How well do first-principles methods describe C6H7Br2N (P21/c)?

Volume: calculated: r2SCAN+rVV10 11.92 Å³/atom | measured: 12.32 Å³/atom (133 K, diffraction)